First-principles data

With DFT (PBEsol), we obtain for a $\mathrm{Pt_{Cu}}$ center in L12 Au$_3$Cu (1/8 substitution) a lattice constant a of 3.983 Å, a mean distance from the doped site to its 12 nearest neighbours of 2.848 Å and a change in volume per atom of 0.676 %.
Calculations on the (010) surface plane of TiVSi$_4$ (Amm2) (d$_{slab}$ = 3.5 Å) with DFT (PBE) yield a surface energy of 2.01 J/m2.
With DFT (PBEsol), we obtain for NaLi$_7$HfO$_6$ (P1) a mean electron effective mass of 0.60 m_e.
Calculations on Ru (Fm-3m) with PET-MAD-S 1.6 (machine-learned potential) yield a volume of 13.6 Å³/atom. In experiments on Ru (P63/mmc), the volume is 13.57 Å³/atom (diffraction).
With PET-OMat-S (machine-learned potential), we obtain for a $\mathrm{B_{Ge}}$ center in Ge$_3$N$_4$ (I-43d) (1/12 substitution) a substitution energy of 0.00 eV.
With PBE+D3(BJ), we obtain for TlGaSeTe (P6$_3$mc) (remark: doubtful) a density of states within about 0.2 eV of the Fermi level of 0.106 states/eV per atom.
Calculations on PbSnSTe (R3m) with DFT-LDA yield a volume of 27.3 Å³/atom.
With DFT-LDA, we obtain for Si$_5$PC$_2$ (P1) (middle dopant–dopant configuration) a density of states within about 0.4 eV of the Fermi level of 0.173 states/eV per atom and an interaction energy of the pair (negative for attraction) of -0.121 eV.
Calculations on GeSiO$_4$ (C2) with DFT (PBE) yield a computed widest gap near the Fermi level of 4.262 eV and a computed gap between filled and empty levels of 4.262 eV.
With r2SCAN meta-GGA, we obtain for K$_3$AgCr$_2$O$_8$ (P-3m1) (remark: doubtful: it includes the strain energy of another functional's geometry) a formation energy of -1.88 eV/atom.
Calculations on the (110) surface of Ti2PdZn (P4/mmm) (9.0 Å film) with DFT (PBEsol) yield a surface energy of 1.81 J/m2.
Calculations on the (100) face of monoclinic Ga₂TiHfAs₂ (C2, No. 5) (4.4 Å film) with DFT (PBEsol) (remark: doubtful) yield a density of states within about 0.2 eV of the Fermi level of 0.298 states/eV per atom.
With DFT-LDA, we obtain for a $\mathrm{Pt_{Co}}$ center in CsCl-type CoSi (Pm-3m) (25% Pt doping) a net spin moment of the cell of 0.108 μB and a largest spin moment on one atom of 0.035 μB.
With DFT (PBE), we obtain for the (100) surface plane of MnP-type PtGe (Pnma) (d$_{slab}$ = 8.7 Å) a surface energy of 1.26 J/m2.
Calculations on the (10-10) surface plane of InBi (P6$_3$/mmc) (d$_{slab}$ = 14.4 Å) with DFT (PBEsol) yield a surface energy of 0.27 J/m2.
With PET-OMAD-S+D3(BJ) (machine-learned potential), we obtain for Sb2Te3 (Pnma) a volume of 29.3 Å³/atom. When Sb2Te3 (R-3m) is measured, the volume is 31.97 Å³/atom (302 K, diffraction).
Calculations on an ultrathin sheet of SnO (Pmn2$_1$) (thickness of 4 layers) with revTPSS yield an ionization energy of 4.97 eV. Experimentally, SnO (P4/nmm) has an ionisation energy of 4.65 eV (film, p-type, measured in air, photoelectron spectroscopy in air).
Calculations on a $\mathrm{Pd_{Ni}}$ center in NiAl (Cmmm) (6.25% Pd-doped, under -2% (110) epitaxial strain) with DFT (PBEsol) yield a density of states within about 0.4 eV of the Fermi level of 0.423 states/eV per atom.
With DFT (PBEsol), we obtain for the (100) surface plane of Mn$_2$Sb (P4/nmm) (d$_{slab}$ = 3.9 Å) (remark: not the ground state) a mean distance to the nearest neighbour of 2.629 Å, a distance between the film's outermost nuclei of 2.898 Å and a shortest distance between two atoms of 2.609 Å.
Calculations on the (110) surface plane of NbW$_2$CrP$_2$ (P4mm) (d$_{slab}$ = 6.8 Å) with DFT (PBEsol) (remark: doubtful: it includes the strain energy of another functional's geometry) yield a surface energy of 2.12 J/m2.
With vdW-DF-C09, we obtain for the (10-10) surface plane of Li$_6$SbAs (R-3m) (d$_{slab}$ = 6.5 Å) an ionization energy of 3.15 eV.
With PET-OMAD-S (machine-learned potential), we obtain for the (110) surface plane of ScGaAl$_2$N$_4$ (P4mm) (d$_{slab}$ = 8.6 Å) a surface energy of 1.06 J/m2.
Calculations on MnCuCdAl (P4mm) with MACE-MPA-0 (machine-learned potential) yield a bulk modulus of 99 GPa.
With DFT-LDA, we obtain for RbAgHfTe$_3$ (P2$_1$/m) (remark: doubtful: the gap is so narrow that the bands may be crossed or inverted) a computed smallest direct gap of 0.160 eV.